| Formula | Symmetry | System | Method | Remark | Result | measured |
|---|---|---|---|---|---|---|
| HfMoS4 | P-6m2 | - | rVV10 | - | compression modulus 50 GPa | - |
| C4Ge2Si3Sn3 | P3m1 | under uniaxial strain of -1% in the [1-100] direction | rev-vdW-DF2 | - | V/N 16.7 Å³ per atom | - |
| MgTe | Fm-3m | - | DFT-PBE | - | compression modulus 46 GPa | - |
| CrO3 | Ama2 | (010) plane strained biaxially by +0.8% | PBE+D3(BJ) | doubtful | average electron effective mass 7.47 m_e | - |
| EuBi3 | P4/mmm | - | DFT-r2SCAN | - | E_f -0.51 eV/atom | - |
| C2SiTa | P3m1 | ordering with P3m1 symmetry, 38% of pairs unlike | DFT-PBEsol | - | V/N 12.2 Å³ per atom | - |
| rutile F2Fe | P4_2/mnm | - | DFT-r2SCAN | - | E_f -2.37 eV/atom | formation enthalpy = -711.3 kJ/mol, or -2.457 eV/atom (298 K) |
| orthorhombic BaO3Ti | - | - | PBE0 | - | calculated direct gap Eg,dir 4.593 eV | BaO3Ti (tetragonal, P4mm): smallest direct gap = 3.05 eV (single crystal, 298 K, from k^2 extrapolation, optical absorption edge) |
| C3TaTiW | P3m1 | - | PET-OMAD-S (machine-learned potential) | - | E_f -0.55 eV/atom | - |
| AlCu2InS4 | I-4 | (001) plane strained biaxially by +1% | PBE+D3(BJ) | - | V/N 19.9 Å³ per atom | - |
| AlO3Y | Imma | under uniaxial strain of +1.5% in the [001] direction | SevenNet-0 (machine-learned potential) | - | V/N 10.5 Å³ per atom | unstrained AlO3Y (P63/mmc): volume = 12.34 Å³/atom (diffraction) |
| SSeW | P-6m2 | (0001) plane strained biaxially by -2.4% | PBE+D3(BJ) | - | calculated direct gap Eg,dir 1.711 eV | SSeW (alloy, P63/mmc): optical gap = 1.77 eV (1 layer, micro-photoluminescence peak) |